First-principles data

intermetallic Ta2Pt9Ni (P4/mmm, No. 123), neutral Pt-on-Ta antisite (Pt_Ta), supercell size: 24 atoms by r2SCAN meta-GGA -> average displacement of first-nearest-neighbor atoms away from the defect site 0.029 Å, maximum host-atom displacement Δr_max 0.109 Å
Ta2Fe3Co (P63/mmc) by HSE06 hybrid DFT -> calculated bandgap energy 0.00 eV
intermetallic RhPd4Zn5 (P4/mmm, No. 123), (101) surface plane, t_film = 8.9 Å by HISS -> work function 4.22 eV
NbRhCu4 (F-43m), Fe substituting for Rh, 1 in 4 by MACE-MPA-0 (machine-learned potential) -> energy of substitution 1.39 eV
SnAs, (100) film, about 8 Å thick by DFT (PBEsol) -> lattice parameter along the a axis 3.965 Å, unit-cell parameter b 6.137 Å, average nearest-neighbor distance 2.695 Å, vertical distance between the top and bottom atoms 5.843 Å
CsCaI3 (cesium calcium iodide) (R-3c, No. 167), neutral native I interstitial (I_i), supercell size: 30 atoms by HSE06 hybrid DFT (remark: doubtful: the cell, or its vacuum, may be too small for this result) -> maximum host-atom displacement Δr_max 1.499 Å
MgZn2O3 (magnesium zinc oxide) (C222_1, No. 20) by HSE06 hybrid DFT -> cell volume per atom 11.9 Å3/atom
BeZnMg6S8 (beryllium zinc magnesium sulfide) (Amm2, No. 38) by evGW0@PBEsol -> calculated bandgap energy 4.99 eV
Na4AgCl5 (sodium silver chloride) (R-3m, No. 166), (11-20) surface plane, t_film = 5.9 Å by BLYP -> calculated bandgap energy 2.79 eV
NbSiC2 (Pmn2_1, No. 31), (100) surface plane, t_film = 6.3 Å by r2SCAN+D3(BJ)-ATM -> electron affinity 4.16 eV
intermetallic Ag5Al2 (I4/mmm, No. 139), (110) surface plane, t_film = 4.3 Å by HSEsol (remark: doubtful: it includes the strain energy of another functional's geometry) -> E_surf 1.12 J/m2
PbCd3Se2Te2 (Pmm2, No. 25) by WC (remark: doubtful) -> harmonic mean of the directional hole effective masses 1.218 m₀
HPbOI (C2/m, No. 12), isolated sheet, layer count 1 by rVV10 -> energy of cleavage 0.52 J/m2
ZrSnTe4 (Imma), (110) surface, 5.6 Å film by r2SCAN+SOC (remark: doubtful) -> density of states within about 0.2 eV of the Fermi energy 0.317 states/eV per atom
corundum-type V2O3 (R-3c, No. 167), substitutional H on the O site (H_O), on 1 of 24 sublattice sites by HSE06 hybrid DFT -> density of states within about 0.4 eV of the Fermi energy 0.004 states/eV per atom, total spin moment per cell 33 μ_B, maximum atom-resolved spin moment 1.933 μ_B
CdZnSeTe (Pm), Bi substituting for Te (next to 1 Cd and 3 Zn), 1 in 8 by r2SCAN meta-GGA -> energy of substitution 2.28 eV
NbNiSi2 (niobium nickel silicide) (P4/nmm, No. 129), (100) surface plane, t_film = 5.3 Å by HSE06 hybrid DFT -> net magnetization 0.20 μB per atom
L12 Fe3Ge by vdW-DF-cx -> density of states within about 0.4 eV of the Fermi energy 0.958 states/eV per atom, spin polarization near the Fermi level -45.73 %, maximum atom-resolved spin moment 2.191 μ_B [experiment: ordered moment = 2.2 μB (for Fe, by magnetisation measurements)]
intermetallic TiCu3Zn4 (P4/mmm, No. 123), substitutional Li on the Cu site (Li_Cu) (site 3 of 3), on 1 of 12 sublattice sites by DFT (PBEsol) -> energy of substitution -0.44 eV
intermetallic Pd5Cu3 (Cmmm, No. 65) by HSE03 -> density of states within about 0.4 eV of the Fermi energy 0.558 states/eV per atom
InAlB2N4 (Pmm2), neutral N vacancy (next to 1 Al, 2 B and 1 In), 32-atom cell, from the pure elements by MACE-MPA-0+D3(BJ) (machine-learned potential) -> E_f 0.84 eV
L-Mg2NF, (110) surface plane, t_film = 8.9 Å by HSE06 hybrid DFT -> average nearest-neighbor distance 1.974 Å, film thickness t from the outermost nuclear positions 7.231 Å, min. internuclear distance 1.931 Å
CaGa4O7 (calcium gallium oxide) (C2/c, No. 15), substitutional Re on the Ga site (Re_Ga) (site 2 of 2), on 1 of 8 sublattice sites by RS-DDH -> calculated HOMO-LUMO energy gap ΔEHL 2.891 eV, total spin moment per cell 2 μ_B, maximum atom-resolved spin moment 1.035 μ_B
intermetallic MgPtIn, slab model of the (110) surface, roughly 11 angstroms thick by r2SCAN meta-GGA -> calculated bandgap energy 0.00 eV